DFT results

| compound | symmetry | system | observed | functional | remark | ω_max(Γ) [cm^-1] |
|---|---|---|---|---|---|---|
| Ba2LaTaO6 | R-3 | +1.6% uniaxial strain along [1-100] | - | r2SCAN | without LO-TO splitting | 779 |
| Zn2Sn2Bi3As | C2, No. 5 | - | - | PET-OMAD-S (machine-learned potential) | without LO-TO splitting | 233 |
| LiLu2RuO6 | P21/c | -1.6% uniaxial strain along [010] | - | r2SCAN | without LO-TO splitting | 693 |
| Pb3SeTe2 | P-3m1, No. 164 | - | - | PBEsol | without LO-TO splitting | 130 |
| ordered In0.5Al0.5P0.25As0.75 | R3m, No. 160 | applied [1-100]–[11-20] shear of +1.12% | - | GFN1-xTB (tight binding) | without LO-TO splitting | 364 |
| InAl2NP2 | Imm2, No. 44 | - | - | PET-OMat-S (machine-learned potential) | without LO-TO splitting | 694 |
| NaCaLuH6 | P-6, No. 174 | pressurized to 2.5 GPa | - | PET-OMat-S (machine-learned potential) | without LO-TO splitting | 1260 |
| MoSi2-type Au2Al | I4/mmm, No. 139 | (001) in-plane biaxial strain of +1%, no out-of-plane cell relaxation | - | HSE06 | without LO-TO splitting | 178 |
| CaAgSeI | R-3m, No. 166 | - | - | r²SCAN+D3(BJ) | without LO-TO splitting | 240 |
| NbCo4Al | F-43m, No. 216 | -1.5% [001] uniaxial strain | - | PBEsol | without LO-TO splitting | 412 |
| CoGa2S4 | I-4 | - | - | r2SCAN | without LO-TO splitting | 360 |
| strontium tin oxide (SrSnO3) | R-3, No. 148 | - | - | r2SCAN | without LO-TO splitting | 618 |
| RbKSe5 | Cm, No. 8 | - | - | PET-OMat-S (machine-learned potential) | without LO-TO splitting | 241 |
| TiRh2 | Cmmm | +1% biaxial strain in the (001) plane | - | r2SCAN | without LO-TO splitting | 268 |
| Na2AgCl3 | Immm, No. 71 | biaxially strained by +1% in the (001) plane | - | HSE06 | without LO-TO splitting | 168 |
| TiSTe | P-3m1 | -3% biaxial strain in the (0001) plane | - | rVV10 | without LO-TO splitting | 363 |
| CrB-type yttrium monosilicide | - | +0.8% [100] uniaxial strain | - | PET-OMat-S (machine-learned potential) | without LO-TO splitting | 336 |
| O3-sodium cobalt oxide | - | biaxially strained by -1% in the (0001) plane | unstrained NaCoO2 (alpha, three-layer hexagonal cell, R-3m): highest zone-centre phonon 586.4 cm⁻¹ (powder, 300 K, Raman) | PBEsol | without LO-TO splitting | 586 |
| MgLu2HfO6 | R-3, No. 148 | - | - | HSE06 | without LO-TO splitting | 681 |
| Nb3Sb | Pm-3n, No. 223 | pressurized to 2 GPa | Nb3Sb (Pm-3n) at ambient pressure: highest zone-centre phonon 264.6 cm⁻¹ (single crystal, 33 K, Raman scattering) | r2SCAN | without LO-TO splitting | 248 |
| kesterite Cu2ZnGeTe4 | - | biaxially strained by +0.5% in the (110) plane | - | r2SCAN | without LO-TO splitting | 212 |
| 4H-germanium | - | under uniaxial strain of -2.4% in the [11-20] direction, other dimensions fixed | unstrained Ge (diamond cubic, Fd-3m): highest zone-centre phonon 300.5 cm⁻¹ (300 K, micro-Raman spectroscopy) | GFN1-xTB (tight binding) | without LO-TO splitting | 243 |
| ZnSnSbBi | R3m | - | - | r2SCAN | without LO-TO splitting | 181 |
| Ba2ScBiO6 | R-3, No. 148 | (0001) in-plane biaxial strain of +2%, no out-of-plane cell relaxation | - | HSE06 | without LO-TO splitting | 687 |